DFT results

6R-TaSe2 (R3m) by r2SCAN+D3(BJ) → volume per atom 21.9 Å3/atom; vs experimental value: TaSe2 (P63/mmc): volume = 21.67 Å³/atom (diffraction)